Simulation summary

Within PBEsol, MgZn in P6$_3$/mmc is found to have a density of states within about 0.4 eV of the Fermi energy of 0.334 states/eV per atom.

Within PBEsol, a Li atom occupying a Cd lattice site in pyrochlore Cd$_2$Ta$_2$O$_7$ (substitution level 1/8) is found to have an energy of substitution of 0.47 eV.

AuIn in P4/mmm was studied in PET-OMAD-S (machine-learned potential), where its V/N equals 19.9 A^3/atom.

Within LDA, Sb2Te3 in R-3m is found to have a ΔE$_f$ of -0.13 eV per atom. When Sb2Te3 (R-3m) is measured, the formation enthalpy is -56.5 kJ/mol, or -0.117 eV/atom (rhombohedral, 298 K).

Within rVV10, WMoO$_6$ in Pmn2$_1$ is found to have a length of lattice vector a of 3.745 angstrom, a length of lattice vector b of 14.19 angstrom, a lattice parameter c of 3.875 angstrom, a crystal density of 6.058 g cm⁻³, an average nearest-neighbor distance ⟨d$_{NN}$⟩ of 1.791 angstrom and a mean interlayer distance of 7.097 angstrom.

A P atom occupying an As lattice site (site 2 of 5) in In$_3$Ga$_3$As$_5$Sb in Cm (substitution level 1/15) was studied in r2SCAN, where its theoretical gap between the highest occupied and lowest unoccupied levels equals 0.000 eV.

gamma-TiAl in P4/mmm was studied in AM05, where its theoretical bandgap equals 0.00 eV. When TiAl (phase not stated) is measured, the band gap is 0 eV (metallic, no gap).

W$_2$NiCuAl$_4$ in P4/mmm was studied in PBEsol, where its C$_{33}$ equals 211.2 GPa, its C$_{44}$ equals 71.36 GPa and its isotropic Poisson ratio (VRH) equals 0.338.

Within revPBE, a neutral F vacancy in AlF$_3$ in Pm$\bar{3}$m (32-atom supercell, F-rich conditions) (remark: doubtful: it includes the strain energy of another functional's geometry) is found to have an energy of formation of 6.48 eV.

Within PET-OMat-S (machine-learned potential), a (11$\bar{2}$0) slab of PbGeCSi in R3m (film 5.7 angstroms in thickness) is found to have a surface formation energy of 0.90 J m-2.

Within HSE06@PBE, an isolated sheet of SnPtS$_2$Se$_2$ in Pm (layer number N = 1) is found to have a theoretical bandgap of 1.57 eV.

Within r2SCAN, a (11$\bar{2}$0) slab of InGaAsSb in P3m1 (film 4.3 angstroms in thickness) (remark: doubtful: it includes the strain energy of another functional's geometry) is found to have a surface formation energy of 0.31 J m-2.

Within r2SCAN, a (0 0 1) slab of Pb$_2$SeTe in P$\bar{1}$ (film 21.8 angstroms in thickness) is found to have a surface formation energy of 0.33 J m-2.

SnSiGeN4 in P21/m was studied in PBEsol, where its crystal density equals 5.029 g cm⁻³, its average nearest-neighbor distance ⟨d$_{NN}$⟩ equals 1.805 angstrom, its length of lattice vector a equals 8.087 angstrom, its length of lattice vector b equals 3.122 angstrom, its lattice parameter c equals 8.198 angstrom and its β angle of the conventional unit cell equals 118.5 degrees.

Within MS2, HfZrTi$_4$V$_2$Si$_8$ in Cmmm is found to have a density of states within about 0.4 eV of the Fermi energy of 0.540 states/eV per atom.

Neutral antisite Ag on the Au sublattice in AgAuF$_4$ in I4/mcm (24-atom supercell, referenced to the pure elements) was studied in r2SCAN+D4 (remark: doubtful: it includes the strain energy of another functional's geometry), where its energy of formation equals -0.21 eV.

A neutral Hf vacancy (site 3 of 3) in Hf$_3$Ti$_2$NbN$_6$ in Pm (24-atom simulation cell) was studied in PBE, where its density of states within about 0.4 eV of the Fermi energy equals 0.298 states/eV per atom.

Within PBE, Zr$_3$SnC$_4$ in P$\bar{4}$3m is found to have an average electron effective mass of 0.29 mₑ.

Within PBEsol, a neutral Sc vacancy (site 4 of 5) in Sc$_5$InAlN$_7$ in Cm (28-atom simulation cell) (remark: doubtful: the moment doesn't fit the electron count, so bands are partly filled on this k-mesh) is found to have a net spin magnetic moment per cell of 0.544 μ_B and a maximum site-projected spin moment of 0.174 μ_B.

Within PBEsol, a (1 1 0) slab of AlCu in P4/mmm (film 6.0 angstroms in thickness) is found to have a WF of 4.51 eV.

Within LDA, a (1 1 0) slab of B1 CsCl (film 12.2 angstroms in thickness) is found to have an ionization potential of 5.72 eV. In the lab, CsCl (Pm-3m) shows an ionisation energy of 7.71 eV (photoelectric threshold).

Na6MnCl8 in Fm-3m was studied in PBE, where its V/N equals 24.3 A^3/atom. As measured, it has a volume of 23.59 Å³/atom (diffraction).

A Sb atom occupying a Nb lattice site in TaNbC$_2$ in P$\bar{6}$m2 (substitution level 1/8) was studied in r2SCAN+SOC (remark: doubtful: it includes the strain energy of another functional's geometry), where its energy of substitution equals 5.76 eV.

Hf$_2$Ta$_3$ in C2/m was studied in PBE, where its V/N equals 19.7 A^3/atom.

Within RPBE+D3, an isolated sheet of In$_2$SeS in R3m (number of layers: 2) (remark: doubtful) is found to have an ionization potential of 5.61 eV.

A P atom occupying a C lattice site in T2-MgAl$_2$C$_2$ in P$\bar{3}$m1 (with 8.33% phosphorus) was studied in PBEsol (remark: doubtful), where its net spin magnetic moment per cell equals 0.096 μ_B and its maximum site-projected spin moment equals 0.001 μ_B.

The (111) surface of antifluorite Na2S in Fm-3m (11.3 Å film) was studied in r2SCAN, where its theoretical bandgap equals 2.97 eV.

Within PBE, GeSiN$_2$O in Cc is found to have an average high-frequency dielectric constant of 3.707 and a long-wavelength index of refraction (isotropic average) of 1.925.

Within PBEsol, a (1 0 0) slab of α-WO$_3$ in P4/ncc (film 10.5 angstroms in thickness) is found to have an average nearest-neighbor distance ⟨d$_{NN}$⟩ of 1.797 angstrom, a height difference between the highest and lowest nuclei in the film of 10.58 angstrom and a shortest interatomic distance d$_{min}$ of 1.714 angstrom.

A (0 1 0) slab of YSc$_2$N$_3$ in C2/m (film 9.9 angstroms in thickness) was studied in RPBE, where its theoretical min. direct gap equals 0.975 eV.

Within LDA, an isolated sheet of BiTeCl in P6$_3$mc (layer number N = 1) (remark: doubtful) is found to have an EA of 5.28 eV.

Within PBEsol, Mo6SnS8 in R-3 (remark: doubtful) is found to have a density of states within about 0.4 eV of the Fermi energy of 0.471 states/eV per atom.